DFT results

| Compound | Space group | Case | Theory | Remark | Energy of formation [eV per atom] | measured |
|---|---|---|---|---|---|---|
| In4Ga2Se5S | Cm | sheet, layer count 1 | PBE+D3(BJ) | - | -0.46 | - |
| Hf2Sn2S3Te3Se2 | Pm | - | revPBE | doubtful: it includes the strain energy of another functional's geometry | -0.68 | - |
| LiCoO2 (LCO) | P63mc | - | WC | doubtful: it includes the strain energy of another functional's geometry | -1.58 | LiCoO2 (R-3m): formation enthalpy = -678.1 kJ/mol, or -1.757 eV/atom (powder, 298 K, high-temperature oxide melt drop solution calorimetry) |
| Ta2VN3 | P-6 | - | PET-MAD-S 1.6 (machine-learned potential) | - | -1.21 | - |
| HfGeSi2N4O2 | P1 | - | PBEsol | doubtful: it includes the strain energy of another functional's geometry | -1.50 | - |
| LiPt | P-6m2 | - | PBE | - | -0.61 | - |
| ordered NiGe0.5Si0.5 | Pmm2 | - | LDA | - | -0.31 | - |
| TaWMoP3 | Amm2 | - | PBEsol | - | -0.75 | - |
| In3Sn | Fm-3m | - | PBE+D3 | - | 0.01 | - |
| Ru2CoPt4Ge2Si2 | P3m1 | - | optB86b-vdW | doubtful: it includes the strain energy of another functional's geometry | -0.21 | - |
| WS2 (tungsten disulfide) | P63/mmc | - | rev-vdW-DF2 | doubtful: it includes the strain energy of another functional's geometry | -0.99 | formation enthalpy = -259.4 kJ/mol (thermochemical tables) |
| SnGeS3 | P21/c | - | rVV10 | - | -0.52 | - |
| Ti5CN4 | Immm | - | PBE | - | -1.59 | - |
| MnFeTe2 | P-4m2 | - | MACE-MPA-0 (machine-learned potential) | doubtful: it includes the strain energy of another functional's geometry | -0.09 | - |
| Ga4Se3S | Cm | - | LDA | - | -0.59 | - |
| ZrCl4 (zirconium tetrachloride) | P2/c | - | LDA | - | -2.12 | formation enthalpy = -980.5 kJ/mol (single crystal, 298 K) |